Within PET-OMAD-S (machine-learned potential), rhombohedral SnHgSeTe (R3m) (remark: without LO-TO splitting) is found to have a highest phonon wavenumber at q = 0 (without LO–TO splitting) of 127 cm⁻¹.

orthorhombic Pb₃HfTi₂O₉ (lead hafnium titanium oxide) (Cmmm) was studied in DFT (PBEsol) (remark: without LO-TO splitting), where its highest phonon wavenumber at q = 0 (without LO–TO splitting) equals 803 cm⁻¹.

hexagonal MoP (molybdenum phosphide) (P6₃/mmc) was studied in DFT (PBEsol) (remark: without LO-TO splitting), where its highest phonon wavenumber at q = 0 (without LO–TO splitting) equals 462 cm⁻¹. When MoP (P-6m2) is measured, the highest zone-centre phonon is 409 cm⁻¹ (single crystal, Raman at room temperature).

cubic K₂AgGaF₆ (potassium silver gallium fluoride) (Fm3̄m) (cell parameters taken from K₂AgInF₆) was studied in DFT (PBEsol) (remark: without LO-TO splitting), where its highest phonon wavenumber at q = 0 (without LO–TO splitting) equals 480 cm⁻¹.

Within PET-MAD-S 1.6 (machine-learned potential), rhombohedral AlRuN₂ (aluminum ruthenium nitride) (R3̄m) (remark: without LO-TO splitting) is found to have a highest phonon wavenumber at q = 0 (without LO–TO splitting) of 734 cm⁻¹.

Within PW91, hexagonal CdTe (remark: without LO-TO splitting) is found to have a highest phonon wavenumber at q = 0 (without LO–TO splitting) of 136 cm⁻¹. Experiment gives CdTe (F-43m) a highest zone-centre phonon of 141 cm⁻¹ (Raman scattering).

cubic TiC was studied in SevenNet-l3i5 (machine-learned potential) (remark: without LO-TO splitting), where its highest phonon wavenumber at q = 0 (without LO–TO splitting) equals 553 cm⁻¹.

rock-salt LaS (Fm3̄m) (+1% isotropic strain within the (001) plane) was studied in DFT (PBE) (remark: without LO-TO splitting), where its highest phonon wavenumber at q = 0 (without LO–TO splitting) equals 255 cm⁻¹.

Within BLYP, ScN (P63/mmc) (remark: without LO-TO splitting) is found to have a highest phonon wavenumber at q = 0 (without LO–TO splitting) of 492 cm⁻¹. When ScN (Fm-3m) is measured, the highest zone-centre phonon is 340.7 cm⁻¹ (film, spectroscopic ellipsometry).

Within PET-OMat-S (machine-learned potential), B2 NiSi (Pm-3m) (remark: without LO-TO splitting) is found to have a highest phonon wavenumber at q = 0 (without LO–TO splitting) of 223 cm⁻¹. As measured, NiSi (Pnma) has a highest zone-centre phonon of 398 cm⁻¹ (film, Raman scattering at room temperature).

cubic La₂FeMnO₆ (lanthanum iron manganese oxide) (Fm3̄m) was studied in PET-OMat-S (machine-learned potential) (remark: without LO-TO splitting), where its highest phonon wavenumber at q = 0 (without LO–TO splitting) equals 619 cm⁻¹.

antifluorite Mg₂Ge was studied in AM05 (remark: without LO-TO splitting), where its highest phonon wavenumber at q = 0 (without LO–TO splitting) equals 254 cm⁻¹.